We ran HSE06@PBE on GeSi5N8 (Pm, no. 6) ((001) plane strained biaxially by -3.6%, remaining dimensions unchanged) and found that its computed minimum direct energy gap is 6.073 eV.
When HgAlGaSe4 (I-4, no. 82) is calculated with PBEsol, the electron band mass is 0.14 m_0.
We ran HSE06@PBE on a sheet of Sn2SeTe (+2% biaxial strain in its plane) and found that its CBM depth below vacuum is 3.42 eV.
We ran PBE on MgSnN2 (P3m1) and found that its density ρ is 4.916 g/cc, its avg. NN distance r_NN is 2.065 Å, its length of lattice vector a is 3.453 Å, its unit-cell parameter c is 5.596 Å and its avg. 1NN shell distance (Sn site) is 2.012 Å.
When LaLuAl2O6 (I-42m, no. 121) is calculated with r2SCAN, the computed minimum direct energy gap is 4.423 eV.
When ZnSiO3 (Ibam) (started as C2/c) is calculated with HSE06@PBE, the computed band gap is 5.44 eV.
We ran PET-OMat-S (machine-learned potential) on In3GaAs4 (P-43m, no. 215) and found that its atomic volume is 28.1 Å³ per atom.
We ran PBEsol on CsSbP2O8 (P-3, no. 147) and found that its softest optical mode frequency at q = 0 (negative if unstable) is 53.25 cm^-1, its average ε_∞ is 2.826, its directionally averaged long-wavelength refractive index is 1.681 and its refractive index difference n_e − n_o is 0.003.
When 3R-MoSSe (R3m) (-2% biaxial strain in the (0001) plane) is calculated with HSE06@PBE, the computed band gap is 1.18 eV. Measurements on MoSSe (Janus 1H monolayer, P3m1) find an optical gap of 1.75 eV (monolayer, 77 K, photoluminescence).
When Ruddlesden–Popper Li2La2Ti3O10 (under biaxial strain of +2% in the (110) plane) is calculated with PET-OMat-S (machine-learned potential), the atomic volume is 12.1 Å³ per atom.
When Cu4OCl2 (I4/mmm) is calculated with PET-OMat-S (machine-learned potential) (remark: doubtful: it relaxed to a cell whose proportions differ from the given one's by over 8%), the atomic volume is 15.9 Å³ per atom.
We ran PBEsol on NaLaTiTaO6 (F-43m, no. 216) and found that its density ρ is 6.662 g/cc, its avg. NN distance r_NN is 2.119 Å, its length of lattice vector a is 7.858 Å and its mean bond length between the Ti site and its 6 nearest neighbours is 1.951 Å.
When HfZr2TiO8 (I-42m) (+1% uniaxial strain along [110]) is calculated with r2SCAN, the average transverse strain is -0.526 %.
When SiPb (I-4m2, no. 119) is calculated with LDA (VWN), the density of states within about 0.2 eV of the Fermi energy is 0.501 states/eV per atom and the average electron speed at the Fermi level is 11.42 10⁵ m/s.
We ran PBE on Nb3MoO6 (R3) (remark: doubtful: it includes the strain energy of another functional's geometry) and found that its E_f is -2.02 eV atom⁻¹.
When HfZrN2 (P-6m2, no. 187) is calculated with optB86b-vdW (remark: without LO-TO splitting), the highest-frequency Γ mode without LO–TO splitting is 644 cm^-1.